First-principles data

Calculations on LaAlF6 (space group Fm-3m) (+1% uniaxial strain along [110]) with EV93 (remark: doubtful) yield a harmonic average of the effective mass of holes over crystal directions of 5.818 m_e.
With PET-OMat-S (machine-learned potential), we obtain for ZrNbMn2Ge2 (space group P4mm) (remark: without LO-TO splitting) a top zone-centre optical mode of 294 1/cm.
With SCAN+rVV10, we obtain for La<sub>2</sub>TiN<sub>2</sub>S<sub>2</sub> (space group I4/mmm) a cell volume per atom of 17.4 Å³ per atom.
With r2SCAN meta-GGA, we obtain for Cd3Mg2Se3TeS (space group Cm) a cell volume per atom of 28.2 Å³ per atom.
With r2SCAN meta-GGA, we obtain for KSnH (space group P2<sub>1</sub>/m) a cell volume per atom of 27.4 Å³ per atom.
Calculations on Ag<sub>2</sub>Bi<sub>2</sub>ZrO<sub>4</sub>Se<sub>2</sub> (space group I4/mmm) with r2SCAN+D3(BJ) yield a formation energy of -1.52 eV per atom.
Calculations on SrNiS2O (space group Cmcm) with DFT (PBEsol) yield a formation energy of -1.19 eV per atom.
With DFT (PBEsol), we obtain for MnIr<sub>2</sub>Ga<sub>4</sub> (space group R-3m) a S-wave velocity of the polycrystalline material of 2.177 km/s and a θ<sub>D</sub> from the mean sound velocity of 296.7 K.
With PBEsol+DMFT, we obtain for Au<sub>2</sub>Mn (space group I4/mmm) a calculated band gap of 0.00 eV.
Calculations on Pt<sub>3</sub>Ni<sub>4</sub>Cu (space group I4/mmm) with rVV10 yield a minimum optical phonon frequency ω<sub>min</sub> at the Γ point (imaginary modes negative) of 84.27 1/cm.
With HSE06 hybrid DFT, we obtain for Sc<sub>5</sub>SiSeS<sub>3</sub> (space group Cm) (-3.6% biaxial strain in the (010) plane) a calculated band gap of 0.00 eV.
With r2SCAN meta-GGA, we obtain for CsIBr<sub>6</sub> (space group R-3) (remark: doubtful: two programs disagree under PBEsol) a refractive index n (λ = 193 nm) of 1.594 and an extinction coefficient at 193 nm of 0.007.
With PET-OMAD-S (machine-learned potential), we obtain for Al<sub>3</sub>SbAs<sub>2</sub> (space group P-3m1) (remark: without LO-TO splitting) a top zone-centre optical mode of 296 1/cm.
With DFT (PBEsol), we obtain for AgCd<sub>2</sub>GaO<sub>4</sub> (space group Fmm2) a cell volume per atom of 14.8 Å³ per atom.
With SevenNet-l3i5 (machine-learned potential), we obtain for NiFe (space group R-3m) a cell volume per atom of 11.3 Å³ per atom. Measurements on NiFe (P4/mmm) find a volume of 11.49 Å³/atom (diffraction).
With r2SCAN meta-GGA, we obtain for MgY<sub>2</sub>S<sub>3</sub> (space group P-3m1) (remark: without LO-TO splitting) a top zone-centre optical mode of 345 1/cm.
Calculations on TiZrN2 (space group P-6m2) with HSE06 hybrid DFT yield a calculated band gap of 0.00 eV.
Calculations on CdSiO<sub>3</sub> (space group P2<sub>1</sub>/c) (+1% uniaxial strain along [010]) with HSE06 hybrid DFT yield a calculated direct gap E<sub>g</sub>,dir of 4.462 eV. In the lab, unstrained CdSiO3 (P21/c) shows a band gap of 5.1 eV (powder, 10 K, synchrotron UV-VUV luminescence excitation edge).
With GLLB-SC, we obtain for Ga3AlN4 (space group P3m1) (-1.6% uniaxial strain along [0001]) a harmonic average of the effective mass of holes over crystal directions of 0.621 m_e.
Calculations on YBa<sub>2</sub>Au<sub>3</sub>O<sub>6</sub> (space group P4/mmm) with MACE-MPA-0 (machine-learned potential) yield a minimum optical phonon frequency ω<sub>min</sub> at the Γ point (imaginary modes negative) of -46.17 1/cm.
Calculations on SrNb<sub>2</sub>O<sub>6</sub> (space group P-31m) with DFT (PBEsol) yield a calculated direct gap E<sub>g</sub>,dir of 3.755 eV. When SrNb2O6 (P21/c) is measured, the band gap is 4.18 eV (powder, UV-vis diffuse reflectance absorption edge).
With DFT-LDA, we obtain for Pd<sub>4</sub>AuCuSn<sub>2</sub> (space group Pmmm) (remark: doubtful: it includes the strain energy of another functional's geometry) a formation energy of -0.36 eV per atom.
Calculations on Li<sub>2</sub>TcF<sub>6</sub> (space group P-3m1) with PET-MAD-S 1.6 (machine-learned potential) yield a minimum optical phonon frequency ω<sub>min</sub> at the Γ point (imaginary modes negative) of -36.24 1/cm.
With DFT (PBEsol), we obtain for MgCu2-type PuNi<sub>2</sub> a cell volume per atom of 14.1 Å³ per atom. When PuNi2 (Fd-3m) is measured, the volume is 15.29 Å³/atom (diffraction).
Calculations on ordered Sn<sub>0.5</sub>Ge<sub>0.5</sub>InP<sub>2</sub> (space group Fmm2) with r2SCAN meta-GGA yield a lattice parameter a of 7.960 Å, a unit-cell parameter b of 9.393 Å, a unit-cell edge length c of 10.29 Å, a mass density of 4.704 g cm⁻³ and an average nearest-neighbour interatomic distance of 2.435 Å.
With r2SCAN+rVV10, we obtain for PbSn<sub>2</sub>Se<sub>3</sub> (space group Immm) a formation energy of -0.51 eV per atom.
Calculations on Pd3TeSSe4 (space group P3m1, no. 156) with HSE12s yield an electronic density of states near the Fermi level (within about 0.2 eV) of 0.318 states/eV per atom.
With rVV10, we obtain for PbZnTe<sub>2</sub> (space group R3m) (+2% biaxial strain in the (0001) plane) a calculated direct gap E<sub>g</sub>,dir of 0.766 eV.
With DFT (PBEsol), we obtain for Hf<sub>2</sub>Co<sub>2</sub>Au (space group P4/mbm) a formation energy of -0.46 eV per atom.
Calculations on Mn<sub>2</sub>CoIn (space group F-43m) with DFT-LDA (remark: doubtful) yield a total magnetic moment per atom of 0.48 μB per atom. When it is measured, the saturation moment per atom is 0.475 μB (polycrystal, 5 K, SQUID).
With SevenNet-0 (machine-learned potential), we obtain for Sr<sub>3</sub>Ta<sub>2</sub>O<sub>3</sub>S<sub>4</sub> (space group P6<sub>3</sub>) a c<sub>44</sub> of 22.05 GPa, a Poisson's ratio (Hill) of 0.327, a longitudinal acoustic velocity (polycrystalline average) of 3.749 km/s, a S-wave velocity of the polycrystalline material of 1.902 km/s and a θ<sub>D</sub> from the mean sound velocity of 229.0 K.
With DFT (PBEsol), we obtain for AlLiSe2 (space group I-42d) a m<sub>e</sub>* of 0.40 m_e.